First-principles data

Formula  Space group  System  Method  Volume [Å³ per atom]  experimental value
IrCoPdSi6  P3m1  at 4.5 GPa  PET-MAD-S 1.6 (machine-learned potential)  14  -
magnesium cadmium selenide MgCd₄Se₅  No. 119  +1% uniaxial strain parallel to [110]  vdW-DF-cx  28  -
indium gallium telluride InGa₃Te₄  No. 156  -  DFT (LDA)  30  -
gallium aluminum nitride Ga₂AlN₃  No. 156  -  DFT (LDA)  11  -
GeSi3C3Sn  Pm  +1.5% uniaxial strain along [001]  DFT-PBE  14  -
wurtzite beryllium selenide  No. 186  (0001) biaxial strain, ε = +3%  DFT-PBEsol  18  -
SbVSe4  P-6m2  -  PBE+D3(BJ)  22  -
Sb₂S₃ (diantimony trisulfide)  No. 166  (0001) biaxial strain, ε = +0.5%  PBE+D3(BJ)  24  unstrained Sb2S3 (Pnma): volume 24.41 Å³/atom (diffraction)